DFT results

MnNi₂RhSe₈ (space group C2/m) / GGA-PBEsol (remark: not the ground state) / total magnetic moment per atom 0.2 μB/atom
Mo₂ReSe₄Te₂ (space group P3m1) / TASK / total magnetic moment per atom 0.1 μB/atom
TiMnCo4Pb2 (space group P4/nmm) / LDA / total magnetic moment per atom 0.9 μB/atom
MnFe2Pd2Ni7 (space group Pmm2), +3% biaxial strain in the (001) plane, other dimensions held / rMS-RPBEl / total magnetic moment per atom 1.3 μB/atom
ClNdO₄Sb₂ (space group P4/mmm) / PBEsol+SOC / total magnetic moment per atom 0.4 μB/atom
B₄FeNi₇ (space group Cmm2) / GGA-PBEsol / total magnetic moment per atom 0.2 μB/atom
CoPd₃Ti₈ (space group P4/mmm) / GGA-PBEsol / total magnetic moment per atom 0.0 μB/atom
FeRhPt (space group I4mm) / WC (remark: not the ground state) / total magnetic moment per atom 1.0 μB/atom
ErTi2Ga4 (space group I4/mmm), +1% biaxial strain in the (001) plane / GGA-PBEsol / total magnetic moment per atom 0.4 μB/atom [experiment: unstrained ErTi2Ga4 (I4/mmm): saturation moment per atom = 1.286 μB (magnetisation)]
Al₈CoNi₄Ti (space group P2/m) / GGA-PBEsol / total magnetic moment per atom 0.1 μB/atom
CuScTi (space group Cmmm) / r²SCAN (remark: doubtful) / total magnetic moment per atom 0.3 μB/atom
Al₂CoIr (space group P4/mmm), under biaxial strain of +3% in the (001) plane / LDA / total magnetic moment per atom 0.0 μB/atom